ThRu4As10P2 (Pmmm) was studied in r²SCAN, where its formation energy equals -0.57 eV per atom. triclinic potassium pentavanadate (K3V5O14) (P-1) was studied in r²SCAN+rVV10, where its formation energy equals -2.55 eV per atom. rhombohedral NaSn3OsF3 (R3m) was studied in r²SCAN, where its formation energy equals -1.57 eV per atom. Within r²SCAN, orthorhombic K4LiMgTaNiAs4 (I222) is found to have a formation energy of -0.64 eV per atom. Within r²SCAN, Zn3BeSe4 (P-4m2) is found to have a formation energy of -0.85 eV per atom. When ErPt2 (Fd-3m) is measured, the formation enthalpy is -323.3 kJ/mol, or -1.117 eV/atom (powder, direct synthesis calorimetry). ErPt2 Laves phase was studied in r²SCAN, where its formation energy equals -1.21 eV per atom. LiZnGaGeP2S2 (P-421m) was studied in HSE, where its formation energy equals -0.67 eV per atom. Within r²SCAN, cubic LiTaIr2 (Fm-3m) is found to have a formation energy of -0.68 eV per atom. AgRhSe2 (R3m) was studied in r²SCAN+rVV10, where its formation energy equals -0.33 eV per atom. Measurements on CaSn3 (Pm-3m) find a formation enthalpy of -43 kcal/mol (298 K). Within LDA, cubic CaSn3 (Pm-3m) is found to have a formation energy of -0.48 eV per atom. Within r²SCAN, rhombohedral TiTa3 (R3m) is found to have a formation energy of 0.04 eV per atom. RuP4 (P41212) was studied in r²SCAN, where its formation energy equals -0.51 eV per atom. cubic Fe4Zn9 (I-43m) was studied in r²SCAN, where its formation energy equals -0.03 eV per atom. In the lab, YBi (NaCl type, Fm-3m) shows a formation enthalpy of -44 kcal/mol, or -0.954 eV/atom. hexagonal yttrium monobismuthide (YBi) (P-6m2) was studied in r²SCAN, where its formation energy equals -0.88 eV per atom. cubic TaWMo2 (Fm-3m) was studied in r²SCAN, where its formation energy equals -0.14 eV per atom. Within r²SCAN, ZnGaSiAs3 (Cm) is found to have a formation energy of -0.32 eV per atom.